* C10H4N2S2 (space group P-1, #2), +1% biaxial strain parallel to (010): r2SCAN+D3(BJ) volume 12.5 Å³/atom [measured: unstrained C10H4N2S2 (P-1): volume 12.78 Å³/atom (173 K, diffraction)]
* Zr2W3TiC6 (space group P4mm, #99), at the lattice parameters of Ta2W3TiC6: SG4 calculated band gap 0.00 eV
* TaRuFeIn (space group F-43m, #216), at the lattice parameters of TaRuFeAl: GGA-PBEsol bulk modulus 346 GPa
* Re3MoO12 (space group Pmmm, #47): MACE-MPA-0 (machine-learned potential) (remark: without LO-TO splitting) highest zone-center phonon 839 cm-1
* Cs2InH4F (space group P4/mmm, #123): GGA-PBEsol volume 21.9 Å³/atom
* NbIrSi (space group F-43m, #216), at the lattice parameters of NbIrGe: LDA shear modulus (Hill average) 86.50 GPa, Young's modulus (Hill average) 226.5 GPa, elastic constant C11 285.0 GPa, elastic constant C12 154.3 GPa, elastic constant C44 104.4 GPa
* Zn2Si (space group Fm-3m, #225): PET-OMAD-S (machine-learned potential) lowest optical phonon at the zone centre (negative if imaginary) 132.8 cm⁻¹
* ReW3S4Se4 (space group Imm2, #44): r2SCAN+SOC (remark: doubtful: it includes the strain energy of another functional's geometry) formation energy -0.62 eV/atom
* chalcopyrite CuBSe2 (space group I-42d), at 12 GPa: GGA-PBEsol volume 15.1 Å³/atom
* Ag2ZnSnSTe3 (space group Cm, #8), +1% biaxial strain parallel to (001): PBE0 calculated band gap 1.05 eV
* 3R-tantalum disulphide (space group R3m, #160), +1% biaxial strain parallel to (0001): HSE12s calculated band gap 0.00 eV
* SrCaMgPAs (space group Cmc2_1, #36): DD-PBE0 calculated smallest direct gap 1.980 eV
* Sn2PSe2 (space group R-3m, #166): vdW-DF-cx density of states within about 0.2 eV of the Fermi level 0.231 states/eV per atom
* NiTeMoO6 (space group P21212): r2SCANh (remark: not the ground state) magnetic moment 0.22 μB/atom
* GeSi7 (space group R-3m, #166), +2.4% biaxial strain parallel to (0001): r²SCAN strain normal to the (0001) plane -0.974 %
* CaIn2Sb (space group P4/mmm, #123), 4.5 GPa: mBEEF density of states within about 0.2 eV of the Fermi level 0.423 states/eV per atom